MgZnO2 (R3m) (-1.2% uniaxial strain along [11-20]) was studied in PBE, where its average lateral strain equals 0.395 %.
Within PBEsol, zinc-blende CdTe (remark: without LO-TO splitting) is found to have a highest phonon wavenumber at q = 0 (without LO–TO splitting) of 143 1/cm. Measurements on CdTe (F-43m) find a highest zone-centre phonon of 141 cm⁻¹ (Raman scattering).
trigonal In₂SeS (P3m1) was studied in PBE+D3(BJ), where its cell length a equals 3.960 Å, its lattice parameter c equals 16.32 Å, its density equals 5.104 g/cm3, its mean NN distance equals 2.598 Å, its shortest center-to-vertex distance in the S coordination polyhedron equals 2.551 Å and its longest S bond length in the first coordination shell equals 2.552 Å.
Within r2SCAN+rVV10, ReSSe (R3m) (on the lattice of WSSe) is found to have a DOS within ~0.2 eV of EF of 0.881 states/eV per atom and an average electron speed at the Fermi level of 2.681 10⁵ m/s.
triclinic HfZr₃O₈ (hafnium zirconium oxide) (P1) (under uniaxial strain of +3% in the [001] direction) was studied in PBE, where its longest Hf bond length in the first coordination shell equals 2.313 Å and its average lateral strain equals -0.713 %.
Within PBEsol, tetragonal TaP (tantalum phosphide) (I4₁md) (under uniaxial strain of -2.4% in the [100] direction) is found to have a strain energy of 7.815 meV/atom and a σ (uniaxial, tension positive) of -6.785 GPa.
tetragonal ZrSiGe₂ (P4̄m2) was studied in LDA, where its ΔHf equals 0.35 eV per atom.
Within rSCAN, monoclinic GaAl₃B₂As₆ (Cm) (-1% equibiaxial strain in (001)) is found to have an average electron effective mass of 0.24 m₀.
Within PBE0@PBE, orthorhombic Ga₃AlP₃As (Amm2) (under uniaxial strain of -2.4% in the [100] direction) is found to have a calculated minimum direct band gap of 2.644 eV.
monoclinic SnWO₅ (tin tungsten oxide) (Pm) (under uniaxial strain of +2.4% in the [100] direction) was studied in GW (G0W0@PBE), where its calculated band gap equals 2.10 eV.
cubic CsRbPtCl₆ (cesium rubidium platinum chloride) (F4̄3m) (at 1.5 GPa) was studied in GLLB-SC, where its calculated band gap equals 3.25 eV.
Al3NPAs (P3m1) (+1% biaxial strain in the (0001) plane) was studied in MACE-MPA-0 (machine-learned potential) (remark: without LO-TO splitting), where its highest phonon wavenumber at q = 0 (without LO–TO splitting) equals 658 1/cm.